According to DFT-PBEsol, BaCaTaNbO6 in #216 (+3% uniaxial strain along [001]) has a computed energy band gap of 0.00 eV.

According to DFT (r2SCAN), Mn3Sn in #223 (remark: not the ground state) has a cell volume per atom of 16.9 Å3/atom. As measured, Mn3Sn (P63/mmc) has a volume of 15.77 Å³/atom (diffraction).

At the hybrid DFT (HSE06) level, AgInSTe in #160 shows a C33 of 71.63 GPa, a C44 of 11.24 GPa, a Poisson's ratio νH in the Hill approximation of 0.405, a polycrystalline longitudinal elastic wave velocity vl of 3.303 km/s, a polycrystalline transverse sound velocity of 1.322 km/s and a Debye temperature ΘD from the average sound velocity of 144.2 K.

At the rev-vdW-DF2 level, SiH4 in #15 shows a mass density of 0.851 g/cm^3, a mean distance to the closest neighbouring atom of 1.492 angstrom, a cell length a of 8.277 angstrom, a b-axis lattice constant of 4.311 angstrom, a cell parameter along the c axis of 8.011 angstrom and a cell angle beta (conventional cell) of 118.7 °.

According to hybrid DFT (HSE06), CsCl-type CoFe (+4.5% biaxial strain in the (110) plane, other dimensions held) has a total magnetic moment per atom of 2.50 μB/atom. In the lab, unstrained CoFe (Pm-3m) shows a saturation moment per atom of 2.42 μB (ordered alloy).

According to hybrid DFT (HSE06), AgAu7CuSn2 in #8 has a density of states within about 0.4 eV of the Fermi energy of 0.266 states/eV per atom.

According to PET-OMAD-S (machine-learned potential), alpha′-Ag3In in #221 has a polycrystalline longitudinal elastic wave velocity vl of 3.448 km/s, a polycrystalline transverse sound velocity of 1.431 km/s and a Debye temperature ΘD from the average sound velocity of 184.8 K.

According to DFT (LDA), In4AlP4Sb in #44 (at 4 GPa) has a computed energy band gap of 0.37 eV.

According to r²SCAN-L, CuCo5Ge3 in #193 has a density of states within about 0.4 eV of the Fermi energy of 0.717 states/eV per atom, an electron spin polarization in an energy window around EF of -18.34 % and a maximum local spin moment of 1.052 μB.

At the DFT-PBEsol level, Zr3Zn4Si2 in #189 shows a wavenumber of the lowest-lying optical phonon at the Brillouin zone centre (negative if imaginary) of 85.27 1/cm.

At the PET-OMat-S (machine-learned potential) level, VCrP8 in #5 shows a wavenumber of the lowest-lying optical phonon at the Brillouin zone centre (negative if imaginary) of 144.4 1/cm.

At the rSCAN level, PdSi in Pm-3m (remark: doubtful: it includes the strain energy of another functional's geometry) shows a total-energy difference E − E_Pnma of 317.1 meV atom⁻¹.

At the PET-OMat-S+D3(BJ) (machine-learned potential) level, C14H14N4O6 in #2 (at 3 GPa) shows a wavenumber of the lowest-lying optical phonon at the Brillouin zone centre (negative if imaginary) of 68.62 1/cm.

According to DFT-PBEsol, InGaAl4Sb4P2 in #8 has a formation energy of -0.16 eV per atom.

According to hybrid DFT (HSE06), CsK2TlCl4 in #10 has an absorption edge at α = 10 μm⁻¹ of 5.328 eV, a reflectance at 589 nm of 6.806 %, a real refractive index (589 nm) of 1.706, an imaginary part of the refractive index at 589 nm of 0.000, a real refractive index (193 nm) of 2.042 and an imaginary part of the refractive index at 193 nm of 0.879.

At the PBEsol+DMFT level, KNaMnH6 in #216 shows a maximum PM-phase persistent d-shell moment of 3.253 μB and an instantaneous d-shell moment (maximum over sites) of 3.410 μB.

According to PET-OMat-S (machine-learned potential), VAu3 in #221 has a polycrystalline longitudinal elastic wave velocity vl of 2.998 km/s, a polycrystalline transverse sound velocity of 0.884 km/s and a Debye temperature ΘD from the average sound velocity of 115.5 K.

At the TASK level, C6H8N2 in P21/c shows a me* of 2.63 m0.

At the WC level, TaCo2Ni in #119 shows a computed energy band gap of 0.00 eV.

According to hybrid DFT (HSE06), Sr2Zr3O8 in #12 (at 8 GPa) has a computed energy band gap of 5.59 eV.

At the HSE06@PBE level, ordered Al0.5Ga0.5N in #156 (+2.4% uniaxial strain along [0001]) shows a computed minimum vertical band gap of 3.963 eV.

According to PET-OMAD-S+D3(BJ) (machine-learned potential), BiAs7S12 in #6 (-0.8% biaxial strain in the (010) plane) has a cell volume per atom of 19.5 Å3/atom.

At the PBEsol+D3(BJ) level, Cd2SnSe3S in #8 (+3.6% uniaxial strain along [001]) shows a computed minimum vertical band gap of 1.202 eV.

At the AM05 level, TiAg in Fd-3m (remark: doubtful: it includes the strain energy of another functional's geometry) shows a formation energy of 0.26 eV per atom. When TiAg (P4/nmm) is measured, the formation enthalpy is -0.01658 eV/atom (powder, direct synthesis calorimetry).

At the DFT (r2SCAN) level, CaMgCo2Si2 in #164 (at 9 GPa) shows a change in cell volume of -8.210 %.

According to DFT-PBEsol, ordered ZnGa0.5Al0.5 in #51 has a formation energy of 0.02 eV per atom.

According to SOGGA, BeCdSe2 in #122 has a reciprocal of the direction-averaged inverse hole effective mass of 0.347 m0, a shear modulus (VRH average) of 28.59 GPa, a VRH Young's modulus of 74.89 GPa, a C11 of 96.82 GPa and a C12 of 54.73 GPa.

According to r²SCAN+D3(BJ), PdTeI2 in #11 (+2.25% shear strain between [100] and [010]) (remark: doubtful: this method may have relaxed the cell to another structure than the given one) has a mean distance to the closest neighbouring atom of 2.777 angstrom, a shortest Pd–neighbor distance in the first coordination shell of 2.607 angstrom and a first-shell Pd bond distance (max.) of 2.876 angstrom.

At the r²SCAN+D3(BJ) level, AuLi2S2 in #139 shows a density of states within about 0.2 eV of the Fermi energy of 0.338 states/eV per atom.

At the MS-PBEl level, Ru3Pt in #44 shows a density of states within about 0.2 eV of the Fermi energy of 1.039 states/eV per atom and a mean carrier speed at the Fermi energy of 3.954 10⁵ m/s.

At the DFT-PBEsol level, Zr4HfMoN6 in C2/m shows a wavenumber of the lowest-lying optical phonon at the Brillouin zone centre (negative if imaginary) of 90.18 1/cm.

At the DFT-PBEsol level, Ti5Si in #65 (remark: doubtful: it relaxed to a cell whose proportions differ from the given one's by over 8%) shows a cell volume per atom of 15.6 Å3/atom.